Simulation summary

According to DFT-PBE, the sodium lithium germanide NaLiGe$_{2}$ [C2/c] has an enthalpy of formation of 0.0 eV per atom.
According to DFT-PBE, the hafnium zirconium titanium nitride Hf$_{2}$ZrTiN$_{4}$ [Cm] (+1.6% equibiaxial strain in (001)) has a mean atomic volume of 12 Å^3/atom.
At the DFT-PBE level, the scandium gallium aluminum nitride ScGaAl$_{2}$N$_{4}$ [Cm] (+1.6% equibiaxial strain in (010)) shows a static ε$_{r}$ of 11.
According to DFT-PBEsol, intermetallic RuNi [C2/m] (cell parameters taken from RuRh) has a DOS within ~0.2 eV of E$_{F}$ of 1.456 states/eV per atom, an average electron speed at the Fermi level of 2.721 10⁵ m/s, a direction-averaged ω$_{p}$ of 5.239 eV and a direction-averaged ρλ of 6.192 10⁻¹⁶ Ω m².
According to rev-vdW-DF2, the rhenium tin telluride ReSnTe$_{4}$ [P3m1] has a DOS within ~0.2 eV of E$_{F}$ of 0.863 states/eV per atom.
At the RPBE+D3 level, AlBNP [P$\bar{6}$m2] ([11$\bar{2}$0] axis strained uniaxially by +1%) shows a total energy per atom referenced to zero strain of 1.593 meV/atom and a uniaxial stress (tension positive) of 3.625 GPa.
At the MACE-MPA-0 (machine-learned potential) level, intermetallic Cu$_{3}$Sn [Pmmn] (+1.6% equibiaxial strain in (001)) shows a mean atomic volume of 15 Å^3/atom. Measurements on unstrained Cu3Sn (Pmmn) find a volume of 14.05 Å³/atom (diffraction).
According to rev-vdW-DF2, the magnesium copper oxide MgCu$_{2}$O$_{3}$ [P4mm] (pressure: 6 GPa) has a length of lattice vector a of 3.781 Å, a unit-cell edge length c of 8.816 Å, a crystallographic density D$_{x}$ of 5.255 g cm⁻³, a mean NN distance of 1.935 Å, a minimum first-shell coordination distance d$_{min}$ of Mg of 2.007 Å and a largest Mg–ligand distance in the first coordination shell of 2.048 Å.
According to r2SCAN+D3(BJ), the cadmium tin oxide CdSn$_{3}$O$_{4}$ [Pmm2] (pressure: 4.5 GPa) has a length of lattice vector a of 3.677 Å, a cell length b of 7.621 Å, a unit-cell edge length c of 4.416 Å, a crystallographic density D$_{x}$ of 7.147 g cm⁻³, a mean NN distance of 2.151 Å and a minimum first-shell coordination distance d$_{min}$ of Cd of 2.222 Å.
At the DFT-r2SCAN level, the aluminum yttrium indium oxide AlYIn$_{2}$O$_{6}$ [P3m1] (pressure: 9 GPa) shows a length of lattice vector a of 3.375 Å, a unit-cell edge length c of 11.48 Å, a crystallographic density D$_{x}$ of 6.474 g cm⁻³, a mean NN distance of 2.067 Å and an average distance from the Al site to its 7 nearest neighbors of 2.153 Å.
At the DFT-r2SCAN level, the barium aluminum tantalum oxide Ba$_{2}$AlTaO$_{6}$ [Fm$\bar{3}$m] shows a mean atomic volume of 13 Å^3/atom.
According to rVV10, PtNi$_{3}$GeSi$_{3}$ [Pm] (+0.8% equibiaxial strain in (001)) has a DOS within ~0.2 eV of E$_{F}$ of 0.343 states/eV per atom, a total energy per atom referenced to zero strain of 1.179 meV/atom and an avg. in-plane stress (+ = tension) of 1.763 GPa.
According to DFT-r2SCAN, the iridium tungsten oxide IrWO$_{5}$ [Amm2] has a length of lattice vector a of 3.780 Å, a cell length b of 3.930 Å, a unit-cell edge length c of 12.39 Å, a crystallographic density D$_{x}$ of 8.225 g cm⁻³, a mean NN distance of 1.894 Å and a minimum first-shell coordination distance d$_{min}$ of O of 1.787 Å.
At the SevenNet-l3i5+D3(BJ) (machine-learned potential) level, the lead titanium tin oxide Pb$_{2}$TiSnO$_{6}$ [P4/mmm] shows a mean atomic volume of 13 Å^3/atom.
According to HSE06@PBE, a sheet of SrBrI has a calculated smallest direct gap of 5.493 eV.
At the BLYP level, B2 NiAl shows a DOS within ~0.2 eV of E$_{F}$ of 0.398 states/eV per atom and an average electron speed at the Fermi level of 7.305 10⁵ m/s.